DFT results

MACE-MPA-0 (machine-learned potential) gives Sc2TiC2 (C2/c, no. 15) an atomic volume of 14.3 Å3/atom. rMS-RPBEl predicts that In5Sb3Te3 (Pmm2, no. 25) has an atomic volume of 38.1 Å3/atom. HSE06+D3(BJ) gives As4Se3 (Pnma, no. 62) a lowest optical phonon frequency at Γ (imaginary shown as negative) of 24.79 cm^-1. HISS predicts that TiNbC (Cm, no. 8) has a mean density of states in a window of roughly ±0.4 eV centred on E_F of 0.459 states/eV per atom. HSEsol predicts that BaMnWO6 (P312, no. 149) has a calculated bandgap energy of 3.61 eV. LDA gives IrRh2Si2 (C2/m, no. 12) a mean density of states in a window of roughly ±0.4 eV centred on E_F of 0.250 states/eV per atom. TASK gives HfH2SeS (C2/m, no. 12) an average electron effective mass of 0.58 m_e. M06-HF predicts that Cu2SnSSe2 (Cmc21) has a calculated bandgap energy of 6.01 eV. PET-OMAD-S (machine-learned potential) predicts that Zr2TiN (P63/mmc, no. 194) has a lowest optical phonon frequency at Γ (imaginary shown as negative) of 46.11 cm^-1. LDA predicts that Fe5Ni (P4/mmm, no. 123) (+3% uniaxial strain along [001], other dimensions held) (remark: not the ground state) has a mean density of states in a window of roughly ±0.2 eV centred on E_F of 0.902 states/eV per atom, a spin polarization near the Fermi level of -30.64 % and a max. atomic spin moment m_s of 2.495 μB. OFR2 predicts that NaSbTe2 (R3m, no. 160) has a calculated bandgap energy of 0.60 eV. Experimentally, NaSbTe2 (alloy, Fm-3m) has a band gap of 0.47 eV. SevenNet-0 (machine-learned potential) gives PbSiTeO6 (P312, no. 149) an atomic volume of 13.5 Å3/atom. r²SCAN-L gives Hg4SSe3 (Pm) a formation energy per atom of -0.17 eV atom⁻¹. GGA-PBEsol gives ZrPtAg2 (Cmcm, no. 63) (on the lattice of ZrPtPd2) a mean nearest-neighbour (NN) spacing of 2.710 Å and a ⟨d⟩ from the Ag site to its 12 NNs of 2.818 Å. MACE-MPA-0 (machine-learned potential) predicts that Sr2Ag2CoO2S2 (I4/mmm) has an atomic volume of 17.7 Å3/atom. HSE predicts that Co2Zn2Ge (P-3m1, no. 164) (remark: without LO-TO splitting) has a top zone-centre optical mode of 289 cm^-1. HISS gives Ca4Ni (Pm-3m, no. 221) a lowest optical phonon frequency at Γ (imaginary shown as negative) of 72.67 cm^-1. r²SCAN+D3(BJ) gives CdZn3Te4 (P3m1, no. 156) a calculated bandgap energy of 1.48 eV. HSE gives TaGeSi (Fdd2, no. 43) a calculated bandgap energy of 0.00 eV. Experiment gives TaGeSi (phase not stated) a band gap of 0 eV (metallic, no gap). Stillinger-Weber (force field) gives β-HgS (+1% biaxial strain in the (001) plane) a lowest optical phonon frequency at Γ (imaginary shown as negative) of 345.8 cm^-1. PBEsol+D3(BJ) gives RbCdP (P63/mmc) a m_h* (harmonic average over directions) of 0.095 m_e, an isotropic shear modulus μ (Hill approximation) of 24.23 GPa, a Young's modulus E in the Hill approximation of 59.57 GPa, a single-crystal elastic constant C11 of 103.7 GPa and a single-crystal elastic constant C12 of 38.82 GPa. GGA-PBEsol predicts that MgCdZn3S5 (R3m, no. 160) has a Debye temperature from elastic constants of 308.4 K. r²SCAN+rVV10 gives In2GaAlO6 (P-6m2) a m_h* (harmonic average over directions) of 1.927 m_e. r²SCAN+D3(BJ) predicts that ScInS3 (P21/m, no. 11) has a calculated bandgap energy of 2.05 eV. r²SCAN gives ZrNb2N3 (P-6m2, no. 187) a formation energy per atom of -1.48 eV atom⁻¹. OFR2 gives Sr5MgS6 (C2/m, no. 12) (+1.2% uniaxial strain along [010]) a calculated bandgap energy of 2.65 eV. GGA-PBEsol gives Cs2SiCl5I (I4mm, no. 107) a formation energy per atom of -1.55 eV atom⁻¹. HSE predicts that NbMoB2 (Pmc21, no. 26) has a formation energy per atom of -0.74 eV atom⁻¹. HSE gives K2NbRuO6 (Fm-3m, no. 225) (remark: doubtful: a missing or small moment may come from starting with too little spin, or none) a calculated bandgap energy of 0.00 eV. LDA (VWN) predicts that rutile SnO2 (+1% biaxial strain in the (100) plane) has a calculated bandgap energy of 0.79 eV. When SnO2 (P42/mnm) is measured, the band gap is 3.6 eV (n-type). PET-OMAD-S (machine-learned potential) predicts that ZrTiW4 (F-43m, no. 216) has an atomic volume of 17.5 Å3/atom. GFN1-xTB (tight binding) gives Ti6O (P-31m, no. 162) (-2% uniaxial strain along [11-20]) a lowest optical phonon frequency at Γ (imaginary shown as negative) of 155.5 cm^-1.